* AgCu2AlIn3 (Amm2): PET-OMat-S (machine-learned potential) formation energy 0.09 eV/atom
* Nb4Ir5Zn (P4/mmm), (110) surface, film thickness 8.1 Å: r2SCAN+SOC density of states within about 0.2 eV of the Fermi level 0.841 states/eV per atom
* Au2InGa2 (P63/mmc), neutral Ga_In, 30 atoms/cell: r2SCAN mean outward shift of the defect site's first shell of neighbours -0.100 Å, largest shift of a host atom 0.102 Å
* ordered CdSe0.8Te0.2 (I-4), neutral V_Cd (next to 4 Se), 30 atoms/cell: HSE06 (remark: doubtful: the run may have ended in a false, metastable or unconverged electronic or spin state) calculated widest gap near the Fermi level 1.573 eV, calculated gap between filled and empty levels 0.000 eV; vs observed: CdSe0.8Te0.2 (alloy, P63mc): band gap 1.56 eV (film, optical absorption)
* HfRhSi (Pnma), (100) surface, 12.9 Å film: PBEsol surface energy 2.81 J/m2
* Zn2NI (Pnma), Te_I, 1 out of 8: r2SCAN+D3(BJ) (remark: doubtful) calculated widest gap near the Fermi level 1.017 eV
* Heusler NbCo2Al: PBEsol density of states within about 0.4 eV of the Fermi level 0.527 states/eV per atom, spin polarisation near the Fermi level 13.23 %, largest spin moment on one atom 0.992 μB; vs observed: ordered moment 0.67 μB (for Co)
* PtTeCl2, neutral V_Te in a sheet, 32 atoms/cell: r2SCAN height between the outermost atoms 6.553 Å, mean outward shift of the defect site's first shell of neighbours -0.683 Å, largest shift of a host atom 2.136 Å
* ordered In0.6Al0.4As (I-4m2), Si_In (site 2 of 2), 1 out of 9: r2SCAN substitution energy 1.65 eV
* ordered Mg0.2Cd0.8Te (R3m), Bi_Te (site 4 of 5), 1 out of 20: HSE06 calculated gap between filled and empty levels 0.000 eV
* 2H-MoSe2, Zr_Mo, 1 out of 8: MACE-MPA-0+D3(BJ) (machine-learned potential) substitution energy -0.90 eV
* CdAs2 (P41212): HSE06 calculated band gap 1.47 eV; vs observed: CdAs2 (tetragonal, I4122): band gap 1.0 eV
* Ni4Au2Sn7 (C2/m), (100) surface, film thickness 6.6 Å: WC work function 4.47 eV
* ordered AlP0.5Sb0.5 (I-42d), (110) surface, film thickness 6.2 Å: HSE06 mean distance to the nearest neighbour 2.413 Å, distance between the film's outermost nuclei 4.841 Å, shortest distance between two atoms 2.310 Å
* Co2AgAl (P3m1): HSE06 calculated band gap 0.00 eV
* ordered Ta0.75Nb0.25W2 (Cm): PBEsol bulk modulus 282 GPa